Calculated properties

Crystal  Space group  Case  Method  Result  lab value
RuPd2NiGe2  P-4m2, tetragonal  +1.5% uniaxial strain along [001]  r²SCAN  electronic density of states near the Fermi level (within about 0.2 eV) 0.741 states/eV per atom; strain-induced change in total energy 1.567 meV atom⁻¹; uniaxial normal stress (compression negative) 2.184 GPa  -
ordered Mg0.25Zn0.75Se0.75Te0.25  Cm, monoclinic  -  r²SCAN  heat of formation -0.9 eV per atom  -
MgLa2SiO6  I4/m, tetragonal  +1.2% biaxial strain in the (001) plane  r²SCAN  mean atomic volume 11 Å3/atom  -
4H-SnS2  -  +4.5% biaxial strain in the (0001) plane  evGW0@r²SCAN  calculated band gap 1.9 eV  unstrained SnS2 (4-layer polytype, P63mc): band gap 2.22 eV (optical absorption)